Task: estimate the HSE06 hybrid DFT result for Li2MgZnAs2 (lithium magnesium zinc arsenide) in I-42d, No. 122.
Answer: calculated bandgap energy 1.77 eV

As measured, FeBO3 (R-3c) has a volume of 8.95 Å³/atom (diffraction).
Task: estimate the DFT (PBEsol) result for iron(III) borate (FeBO3) in Pnma, No. 62 (compare: structure).
Answer: volume V from the PBE functional revised for solids (PBEsol) 9.08 A^3/atom, formation energy calculated with the PBEsol functional -1.787 eV per atom and highest PBEsol on-site magnetic moment 3.58 Bohr magnetons